DFT results

- rhombohedral AgAl [No. 166]: SevenNet-0 (machine-learned potential) volume 17.0 Å³/atom
- IrTiSi2 [Pmn21]: PBE density 8.102 g/cm³, mean distance to the nearest neighbour 2.485 Å, lattice constant a 3.489 Å, lattice constant b 5.574 Å, lattice constant c 6.244 Å, mean distance from the Ti site to its 10 nearest neighbours 2.705 Å
- rhombohedral NaAg4Sb2 [No. 166]: PET-OMAD-S (machine-learned potential) lowest optical phonon at the zone centre (negative if imaginary) 39.27 cm⁻¹
- monoclinic Ge4N4OS [No. 8], under uniaxial strain of +2% in the [010] direction, other dimensions fixed: LDA energy relative to the unstrained cell 2.942 meV/atom, uniaxial stress, positive in tension 3.612 GPa
- Cu: BLYP volume 12.4 Å³/atom; vs experiment: volume = 11.81 Å³/atom (diffraction)
- ordered W0.5Mo0.5S2, ultrathin sheet: PBE ionization energy 5.78 eV
- trigonal WMo2N3 [No. 164]: SevenNet-0 (machine-learned potential) elastic Debye temperature 521.8 K
- MoS2, ultrathin sheet: CHGNet 0.3.0 (machine-learned potential) mean in-plane Young's modulus of the sheet 75.50 N/m